DFT results

GW (G0W0 from PBE) gives ordered Ga$_{0.75}$Al$_{0.25}$As (space group P3m1) (uniaxially strained by +2.4% along [0001]) a calculated electronic band gap of 1.2 eV. When Ga0.75Al0.25As (alloy, F-43m) is measured, the band gap is 1.81 eV (film, 300 K, direct, reflectivity). r²SCAN predicts that hafnium zirconium titanium nitride (HfZr$_{2}$TiN$_{4}$) (space group Pmm2) (+2% biaxial strain in (001), no Poisson relaxation) (remark: doubtful: the k-mesh, or the interpolation on it, may be too coarse) has a DOS near E$_{F}$ (about ±0.2 eV) of 0.303 states/eV per atom. MACE-MPA-0 (machine-learned potential) predicts that ordered W$_{0.25}$Mo$_{0.75}$N (space group P$\bar{6}$m2) (biaxial ε$_{∥}$ = +1.5%, (0001) plane) has a strain energy of 11.07 meV/atom and a ⟨σ$_{∥}$⟩ (tension positive) of 11.38 GPa. PBEsol gives beta-O$_{7}$Si$_{2}$Y$_{2}$ (space group C2/m) (biaxial ε$_{∥}$ = +1.5%, (001) plane) a maximum first-shell bond length around silicon of 1.648 Å and a strain perpendicular to the (001) plane of -1.742 %. HSE06@PBE gives CdZn3O4 (space group Pm) (+2% uniaxial strain along [010]) a calculated electronic band gap of 2.0 eV. Measurements on CdZn3O4 (alloy, P63mc) find a band gap of 2.46 eV (film, near-band-edge luminescence). PET-MAD-S 1.6 (machine-learned potential) gives CdSeTeZn (space group P3m1) (uniaxially strained by -1.5% along [1$\bar{1}$00]) a strain energy of 1.159 meV/atom and a σ$_{uniaxial}$ (tensile > 0) of -0.833 GPa. rev-vdW-DF2 predicts that C$_{3}$GeSi$_{3}$Sn (space group P3m1) (+2% biaxial strain in (0001), no Poisson relaxation) has a DOS near E$_{F}$ (about ±0.4 eV) of 0.127 states/eV per atom, a strain energy of 11.34 meV/atom and a ⟨σ$_{∥}$⟩ (tension positive) of 6.276 GPa. PBE gives the Zr-Nb-Mn compound ZrNbMn (space group Imma) a DOS near E$_{F}$ (about ±0.2 eV) of 0.879 states/eV per atom, a degree of spin polarisation around E$_{F}$ of 11.69 % and a max. atomic spin moment m$_{s}$ of 0.512 Bohr magnetons. PBE gives Br$_{6}$K$_{2}$Se (space group Fm$\bar{3}$m) (uniaxially strained by -0.5% along [110]) (remark: doubtful) a harmonic mean of the directional hole effective masses of 1.163 m_0. PBEsol predicts that Lu$_{2}$O$_{7}$Si$_{2}$ (space group C2/m) has an effective mass of electrons of 0.45 m_0. optB88-vdW gives Pt3Se4Te2 (space group P3m1) a DOS near E$_{F}$ (about ±0.2 eV) of 0.320 states/eV per atom. PBE predicts that GeO$_{6}$TiZn$_{2}$ (space group R3) has a calculated direct band gap of 2.759 eV. PBEsol gives hafnium zirconium titanium nitride (HfZr$_{3}$Ti$_{2}$N$_{6}$) (space group P$\bar{3}$m1) a formation energy from the elements of -1.9 eV/atom. PBE predicts that ordered W$_{0.25}$Mo$_{0.75}$ (space group C2/m) (Immm ordered phase) has an average volume per atom of 16 Å³/atom. PBE gives CNNi$_{8}$ (space group P4/mmm) (FM spin arrangement) a DOS near E$_{F}$ (about ±0.2 eV) of 1.557 states/eV per atom and a max. atomic spin moment m$_{s}$ of 0.663 Bohr magnetons. LDA gives ordered CoGe$_{0.25}$Si$_{0.75}$ (space group R3) (uniaxially strained by +0.5% along [0001]) a calculated electronic band gap of 0.0 eV. SevenNet-0 (machine-learned potential) predicts that magnesium yttrium germanide (MgY$_{2}$Ge$_{2}$) (space group P4/mbm) (biaxial ε$_{∥}$ = +3%, (100) plane) has a strain energy of 11.65 meV/atom and a ⟨σ$_{∥}$⟩ (tension positive) of 2.717 GPa. rSCAN gives cubic O$_{3}$W (biaxial ε$_{∥}$ = +1.5%, (001) plane) a calculated direct band gap of 1.568 eV. In the lab, unstrained O3W (P21/c) shows a smallest direct gap of 3.5 eV (direct optical gap, photoelectrochemical). PET-OMAD-S (machine-learned potential) gives O$_{2}$Si (space group I4/mmm) (uniaxially strained by -3% along [100]) a strain energy of 0.350 meV/atom and a σ$_{uniaxial}$ (tensile > 0) of -0.403 GPa. HSE06@PBE gives Na3RbF4 (space group Cmmm) a calculated electronic band gap of 7.5 eV. PBEsol gives Pb3S2Se (space group I4/mmm) (+1.5% uniaxial strain along [001], other dimensions held) a strain energy of 2.519 meV/atom and a σ$_{uniaxial}$ (tensile > 0) of 1.950 GPa. PBE gives L12 Co$_{3}$Nb (biaxial ε$_{∥}$ = -3%, (001) plane) a lowest zone-center optical phonon frequency (negative if imaginary) of 172.6 cm^-1. PET-OMat-S (machine-learned potential) gives WSi4C5 (space group R3m) a stiffness matrix element C44 of 99.59 GPa, a ν$_{H}$ of 0.243, a v$_{L}$ (polycrystal) of 8.484 km/s, a polycrystalline shear wave velocity of 4.940 km/s and an elastic-constant Debye temperature T$_{D}$ of 734.1 K. PBEsol gives the Ti-Ta-Nb-Ru compound TiTaNbRu$_{3}$ (space group Pmm2) (under 4 GPa pressure) a DOS near E$_{F}$ (about ±0.4 eV) of 0.785 states/eV per atom.